PET-MAD-S 1.6 (machine-learned potential) run on BAlAsSb (P3m1) (remark: without LO-TO splitting) finished: highest Γ-point phonon frequency = 557 1/cm
revTPSS run on Ca5CdO6 (Cm, monoclinic), +1.5% axial strain in the [100] direction finished: computed direct band gap = 2.491 eV
GGA-PBE run on CoIr2NiSi4 (Pm, monoclinic), under biaxial strain of -1.5% in the (001) plane finished: unit cell dimension a = 5.226 Å, b-axis length = 3.274 Å, c lattice constant = 6.169 Å, density = 9.665 g/cm³, avg. NN distance rNN = 2.343 Å, minimum first-shell distance around Si = 2.304 Å
GGA-PBE run on Cu (Fm-3m), +1.6% biaxial strain in the (001) plane finished: volume per atom = 12.1 Å^3/atom [observed: unstrained Cu (Fm-3m): volume 11.79 Å³/atom (293 K, diffraction)]
DFT-LDA run on ScIn2P2As (P-6m2) finished: mean density of states in a window of roughly ±0.2 eV centred on EF = 0.140 states/eV per atom
GGA-PBEsol run on Pb3HfZrTiO9 (P3m1) finished: volume per atom = 13.6 Å^3/atom
GGA-PBEsol run on CrMoN2 (P-3m1, trigonal) (remark: without LO-TO splitting) finished: highest Γ-point phonon frequency = 649 1/cm
MACE-MPA-0 (machine-learned potential) run on In3GaAl2N6 (Cm, monoclinic) finished: volume per atom = 13.3 Å^3/atom
PBE+D3(BJ) run on NaLiCu2O4 (P-1, triclinic) finished: conduction-band effective mass = 0.83 m_0
HSE06@PBE run on Rb2ClBr (P4/mmm), -1.5% biaxial strain in the (001) plane finished: computed direct band gap = 5.345 eV
WC run on titanium aluminide (Cmmm, orthorhombic), same cell size and shape as MoAl finished: mean density of states in a window of roughly ±0.2 eV centred on EF = 1.067 states/eV per atom
DFT-LDA run on Hf4S7Se (Pm, monoclinic) finished: directional harmonic mean hole mass ⟨1/mh*⟩⁻¹ = 0.303 m_0
MACE-MPA-0+D3(BJ) (machine-learned potential) run on Mg3CdO4 (Pm-3m, cubic), under biaxial strain of -0.5% in the (111) plane finished: volume per atom = 10.6 Å^3/atom
PET-OMat-S (machine-learned potential) run on metallic lead (I41/amd, tetragonal) finished: volume per atom = 33.2 Å^3/atom [observed: Pb (Fm-3m): volume 30.33 Å³/atom (diffraction)]
GGA-PBE run on Pb2SeTe (Pm, monoclinic), under biaxial strain of +1.5% in the (010) plane finished: volume per atom = 33.5 Å^3/atom
GGA-PBEsol run on AsSbSeTe2, 2D form finished: lowest optical phonon frequency at Γ (imaginary shown as negative) = 49.31 1/cm
HSE06@PBE run on In4Te2SeS (Cm, monoclinic), under biaxial strain of -1.5% in the (100) plane finished: computed direct band gap = 1.049 eV
GGA-PBEsol run on In3GaN4 (P-43m), -0.75% biaxial strain in the (001) plane finished: computed VBM–CBM gap = 0.00 eV
GGA-PBE run on LaLuAl2O6 (P4/mmm, tetragonal) finished: volume per atom = 10.5 Å^3/atom
Tersoff (force field) run on Ge3Si (P-3m1, trigonal), -0.8% axial strain in the [0001] direction finished: strain energy = 0.704 meV per atom, uniaxial stress (+ tensile, − compressive) = -1.286 GPa
WC run on indium monosulfide (C2/m, monoclinic), same cell size and shape as InSe finished: directional harmonic mean hole mass ⟨1/mh*⟩⁻¹ = 0.407 m_0
DFT-LDA run on gallium(II) selenide (Fm-3m, cubic) (remark: doubtful: it includes the strain energy of another functional's geometry) finished: relative total energy (R3m phase taken as zero) = 142.4 meV per atom
GGA-PBEsol run on germanium monoselenide, 2D form, uniaxial strain εxx = +2.4%, x ∥ shortest lattice vector finished: electron affinity = 3.60 eV
GGA-PBE run on WCrO6 (P4mm, tetragonal) finished: volume per atom = 13.9 Å^3/atom
rev-vdW-DF2 run on ScGe2SbTe5 (P3m1, trigonal), under biaxial strain of -3% in the (0001) plane finished: unit cell dimension a = 4.087 Å, c lattice constant = 17.47 Å, density = 6.240 g/cm³, avg. NN distance rNN = 2.901 Å, minimum first-shell distance around Te = 2.862 Å, maximum first-shell Te–neighbour separation r_max = 3.254 Å
GGA-PBEsol run on L12 MnNi3, under biaxial strain of +1% in the (111) plane finished: density of states at the Fermi energy = 1.045 states/eV per atom, average Fermi velocity = 2.365 10⁵ m/s, spin polarisation of the electronic states near the Fermi level = 3.16 %, largest local magnetic moment (spin contribution) = 3.097 μ_B, strain energy = 2.839 meV per atom, direction-averaged in-plane stress σip (positive for tension) = 4.275 GPa [observed: unstrained MnNi3 (Pm-3m): ordered moment 3.2 μB (for Mn, ordered alloy)]
GGA-PBE run on CuIn (P-3m1, trigonal), same cell size and shape as AuIn finished: computed VBM–CBM gap = 0.00 eV
GGA-PBEsol run on GaAlP2 (Pmn21), -1.5% biaxial strain in the (001) plane finished: static dielectric constant ε0 = 11.4
GGA-PBEsol run on cubic perovskite potassium tin iodide, at p = 2 GPa finished: volume per atom = 42.1 Å^3/atom
HSE06 hybrid DFT run on TlGaSSe, 2D form (remark: doubtful) finished: electron affinity = 4.59 eV
HSE06@PBE run on lithium tantalate (Cmcm, orthorhombic) finished: computed direct band gap = 5.680 eV [observed: LiTaO3 (R3c): smallest direct gap 4.9 eV (298 K)]
rev-vdW-DF2 run on HfZr2TaSe8 (C2/m), +2.4% shear strain between [001] and [010] (remark: doubtful) finished: mean density of states in a window of roughly ±0.4 eV centred on EF = 0.281 states/eV per atom